Calculated properties

Within rev-vdW-DF2, SnGeSb4Te8 [#166] is found to have an a-axis lattice constant of 4.326 angstrom, a c of 82.60 angstrom, a ρ of 6.324 g cm⁻³, an average nearest-neighbor distance of 3.047 angstrom, a minimum distance from Ge to its nearest neighbors of 3.008 angstrom and a longest Ge–neighbour distance in the first coordination sphere of 3.008 angstrom.

Sn4C9Si3 [#156] was studied in rVV10, where its a-axis lattice constant equals 2.991 angstrom, its c equals 27.55 angstrom, its ρ equals 5.190 g cm⁻³, its average nearest-neighbor distance equals 1.882 angstrom, its minimum distance from Si to its nearest neighbors equals 1.841 angstrom and its longest Si–neighbour distance in the first coordination sphere equals 1.961 angstrom.

Within GGA-PBEsol, Zr2CS MAX phase is found to have an a-axis lattice constant of 3.388 angstrom, a c of 12.11 angstrom, a ρ of 6.250 g cm⁻³, an average nearest-neighbor distance of 2.396 angstrom, a minimum distance from C to its nearest neighbors of 2.308 angstrom and a longest C–neighbour distance in the first coordination sphere of 2.308 angstrom. Experiment gives it a = 3.4, c = 12.13 Å (MAX phase) and a density of 6.2 g/cm³ (theoretical density from lattice parameters).

Within PBE+U, Cs2MnVF8 [P2/c] is found to have an a-axis lattice constant of 7.944 angstrom, a unit cell dimension b of 6.575 angstrom, a c of 11.31 angstrom and an angle β between the conventional lattice vectors a and c of 134.3 degrees.

the thulium nickel germanide Tm3Ni4Ge4 [#71] was studied in GGA-PBE, where its a-axis lattice constant equals 3.737 angstrom, its unit cell dimension b equals 4.105 angstrom and its c equals 24.30 angstrom.

Within GGA-PBE, the lanthanum manganese bromide La3MnBr3 [#221] (nonmagnetic calculation) is found to have an a-axis lattice constant of 6.018 angstrom, a ρ of 5.420 g cm⁻³ and an average nearest-neighbor distance of 3.009 angstrom.

Al8P7As [R3m] (+0.75% biaxial strain in the (0001) plane) was studied in GGA-PBE, where its a-axis lattice constant equals 3.942 angstrom, its c equals 76.39 angstrom, its ρ equals 2.460 g cm⁻³, its average nearest-neighbor distance equals 2.390 angstrom, its minimum distance from As to its nearest neighbors equals 2.441 angstrom and its longest As–neighbour distance in the first coordination sphere equals 2.475 angstrom.

BaSrRu2O6 [Amm2] was studied in GGA-PBE, where its a-axis lattice constant equals 7.537 angstrom, its unit cell dimension b equals 3.281 angstrom, its c equals 10.47 angstrom, its ρ equals 6.707 g cm⁻³, its average nearest-neighbor distance equals 2.132 angstrom and its minimum distance from Sr to its nearest neighbors equals 2.553 angstrom.

Within LDA, the tantalum tungsten molybdenum phosphide TaWMoP3 [#156] (uniaxially strained by +1.5% along [0001]) is found to have an a-axis lattice constant of 3.197 angstrom, a c of 9.775 angstrom, a ρ of 10.63 g cm⁻³, an average nearest-neighbor distance of 2.450 angstrom, a minimum distance from W to its nearest neighbors of 2.438 angstrom and a longest W–neighbour distance in the first coordination sphere of 2.450 angstrom.

the Zr-Ni compound Zr2Ni [#140] was studied in GGA-PBEsol, where its a-axis lattice constant equals 6.423 angstrom, its c equals 5.147 angstrom, its ρ equals 7.543 g cm⁻³, its average nearest-neighbor distance equals 2.676 angstrom, its minimum distance from Zr to its nearest neighbors equals 2.727 angstrom and its longest Zr–neighbour distance in the first coordination sphere equals 3.400 angstrom. As measured, it has a = 6.49, c = 5.27 Å (CuAl2 type) and a density of 7.234 g/cm³ (single crystal, 293 K).

Al2SbBi [#160] was studied in GGA-PBEsol, where its a-axis lattice constant equals 4.419 angstrom, its c equals 21.66 angstrom, its ρ equals 5.231 g cm⁻³ and its average nearest-neighbor distance equals 2.689 angstrom.

K2O6BrCl [#160] (uniaxially strained by +3.6% along [1-100]) was studied in GGA-PBEsol, where its a-axis lattice constant equals 5.987 angstrom, its c equals 16.74 angstrom, its ρ equals 2.835 g cm⁻³, its average nearest-neighbor distance equals 1.839 angstrom, its minimum distance from Cl to its nearest neighbors equals 1.506 angstrom and its longest Cl–neighbour distance in the first coordination sphere equals 1.508 angstrom.

the copper indium oxide CuInO2 [#99] (at p = 9 GPa) was studied in GGA-PBEsol, where its a-axis lattice constant equals 3.884 angstrom, its ρ equals 7.917 g cm⁻³, its average nearest-neighbor distance equals 2.063 angstrom, its minimum distance from Cu to its nearest neighbors equals 1.942 angstrom and its longest Cu–neighbour distance in the first coordination sphere equals 1.942 angstrom.

Within GGA-PBEsol, GeSi4C [Cm] is found to have an a-axis lattice constant of 12.05 angstrom, a unit cell dimension b of 3.562 angstrom, a c of 5.136 angstrom, a ρ of 3.275 g cm⁻³, an average nearest-neighbor distance of 2.082 angstrom and an angle β between the conventional lattice vectors a and c of 115.0 degrees.

Within GGA-PBEsol, the zirconium tantalum tungsten carbide ZrTa4W3C8 [#160] is found to have an a-axis lattice constant of 3.136 angstrom, a c of 61.38 angstrom, a ρ of 13.94 g cm⁻³, an average nearest-neighbor distance of 2.199 angstrom, a minimum distance from W to its nearest neighbors of 2.166 angstrom and a longest W–neighbour distance in the first coordination sphere of 2.214 angstrom.

Within GGA-PBEsol, rock-salt VC [#225] (at p = 20 GPa) is found to have an a-axis lattice constant of 4.042 angstrom, a ρ of 6.333 g cm⁻³, an average nearest-neighbor distance of 2.021 angstrom, a minimum distance from C to its nearest neighbors of 2.021 angstrom, a longest C–neighbour distance in the first coordination sphere of 2.021 angstrom and a change in cell volume of -5.302 %. In the lab, VC (Fm-3m) at ambient pressure shows a = 4.154 Å and a density of 5.77 g/cm³ (specific gravity).

2H-WSe2 (under biaxial strain of +1.5% in the (0001) plane) was studied in PBE+D3(BJ), where its a-axis lattice constant equals 3.330 angstrom, its c equals 12.72 angstrom, its ρ equals 9.295 g cm⁻³, its average nearest-neighbor distance equals 2.545 angstrom, its minimum distance from Se to its nearest neighbors equals 2.545 angstrom and its longest Se–neighbour distance in the first coordination sphere equals 2.545 angstrom. As measured, unstrained WSe2 (hexagonal, P63/mmc) has a = 3.28, c = 12.98 Å and a density of 9 g/cm³.

the zinc indium oxide ZnIn2O4 [#62] (at p = 4.5 GPa) was studied in GGA-PBEsol, where its a-axis lattice constant equals 10.41 angstrom, its unit cell dimension b equals 3.246 angstrom, its c equals 10.26 angstrom, its ρ equals 6.880 g cm⁻³, its average nearest-neighbor distance equals 1.989 angstrom and its minimum distance from O to its nearest neighbors equals 1.856 angstrom.

SrSbP [#129] (under biaxial strain of +1.6% in the (001) plane) was studied in r²SCAN, where its a-axis lattice constant equals 4.517 angstrom, its c equals 8.798 angstrom, its ρ equals 4.447 g cm⁻³, its average nearest-neighbor distance equals 2.649 angstrom, its minimum distance from Sr to its nearest neighbors equals 3.028 angstrom and its longest Sr–neighbour distance in the first coordination sphere equals 3.311 angstrom.

Within r²SCAN, the Ag-In-Bi compound Ag3In3Bi2 [#6] (under biaxial strain of -1% in the (001) plane) is found to have an a-axis lattice constant of 5.610 angstrom, a unit cell dimension b of 4.508 angstrom, a c of 8.040 angstrom, a ρ of 9.102 g cm⁻³, an average nearest-neighbor distance of 2.911 angstrom and a minimum distance from Ag to its nearest neighbors of 2.833 angstrom.

the lead zirconium titanium oxide Pb2ZrTiO6 [#123] (initial structure: P4/mmm) was studied in r²SCAN, where its a-axis lattice constant equals 5.710 angstrom, its c equals 4.079 angstrom, its ρ equals 8.109 g cm⁻³, its average nearest-neighbor distance equals 2.159 angstrom and its minimum Pb–neighbor distance d_min equals 2.855 angstrom.

In5AlP5As [#156] (uniaxially strained by +2.4% along [1-100]) was studied in GGA-PBEsol, where its a-axis lattice constant equals 4.197 angstrom, its c equals 20.16 angstrom, its ρ equals 4.560 g cm⁻³, its average nearest-neighbor distance equals 2.510 angstrom, its minimum distance from In to its nearest neighbors equals 2.539 angstrom and its longest In–neighbour distance in the first coordination sphere equals 2.623 angstrom.

the tantalum niobium nitride Ta5NbN6 [#8] was studied in GGA-PBE, where its a-axis lattice constant equals 10.46 angstrom, its unit cell dimension b equals 5.847 angstrom, its c equals 5.233 angstrom, its ρ equals 12.96 g cm⁻³, its average nearest-neighbor distance equals 2.091 angstrom and its angle β between the conventional lattice vectors a and c equals 120.0 degrees.

Within LDA, the Hf-Nb compound Hf4Nb [#164] (at p = 0.5 GPa) is found to have an a-axis lattice constant of 3.133 angstrom, a c of 23.78 angstrom, a ρ of 13.26 g cm⁻³, an average nearest-neighbor distance of 2.946 angstrom, a minimum distance from Nb to its nearest neighbors of 2.676 angstrom and a longest Nb–neighbour distance in the first coordination sphere of 3.133 angstrom.

LaSi2TaO8 [#119] was studied in GGA-PBEsol, where its a-axis lattice constant equals 6.866 angstrom, its c equals 5.977 angstrom, its ρ equals 5.940 g cm⁻³, its average nearest-neighbor distance equals 1.743 angstrom, its minimum distance from Ta to its nearest neighbors equals 2.142 angstrom and its longest Ta–neighbour distance in the first coordination sphere equals 2.152 angstrom.

BaSrTiSnO6 [#47] (at p = 7.5 GPa) was studied in GGA-PBE, where its a-axis lattice constant equals 4.013 angstrom, its unit cell dimension b equals 5.645 angstrom, its c equals 5.667 angstrom, its ρ equals 6.305 g cm⁻³, its average nearest-neighbor distance equals 2.139 angstrom and its minimum distance from O to its nearest neighbors equals 1.948 angstrom.

Within GGA-PBEsol, Cd3SeTe2 [#119] is found to have an a-axis lattice constant of 4.503 angstrom, a c of 18.97 angstrom, a ρ of 5.796 g cm⁻³ and an average nearest-neighbor distance of 2.731 angstrom.

Within rev-vdW-DF2, the copper tin aluminum sulfide CuSnAl2S5 [#156] (at p = 8 GPa) is found to have an a-axis lattice constant of 3.487 angstrom, a c of 14.18 angstrom, a ρ of 4.410 g cm⁻³, an average nearest-neighbor distance of 2.403 angstrom, a minimum distance from Al to its nearest neighbors of 2.298 angstrom and a longest Al–neighbour distance in the first coordination sphere of 2.545 angstrom.

Within GGA-PBEsol, MgZnSnGeO6 [#146] (at p = 2 GPa) is found to have an a-axis lattice constant of 5.137 angstrom, a c of 13.81 angstrom, a ρ of 5.951 g cm⁻³, an average nearest-neighbor distance of 1.948 angstrom, a minimum distance from Mg to its nearest neighbors of 2.053 angstrom and a longest Mg–neighbour distance in the first coordination sphere of 2.138 angstrom.

Within GGA-PBE, rhombohedral BaTiO3 is found to have an a-axis lattice constant of 5.748 angstrom, a c of 7.097 angstrom, a ρ of 5.720 g cm⁻³ and an average nearest-neighbor distance of 2.058 angstrom. When it is measured, a = 5.656, c = 6.953 Å (diffraction). When BaTiO3 (P4mm) is measured, the density is 5.9 g/cm³.

Hf3ZrS6Se2 [#8] (under biaxial strain of +1.2% in the (100) plane) was studied in PBE+D3(BJ), where its a-axis lattice constant equals 24.13 angstrom, its unit cell dimension b equals 3.683 angstrom, its c equals 6.361 angstrom, its ρ equals 5.947 g cm⁻³, its average nearest-neighbor distance equals 2.568 angstrom and its minimum distance from Hf to its nearest neighbors equals 2.543 angstrom.

Within GGA-PBEsol, the W-Mo compound WMo2 [#12] is found to have an a-axis lattice constant of 9.411 angstrom, a unit cell dimension b of 4.440 angstrom, a c of 5.430 angstrom, a ρ of 13.47 g cm⁻³, an average nearest-neighbor distance of 2.714 angstrom and an angle β between the conventional lattice vectors a and c of 125.2 degrees.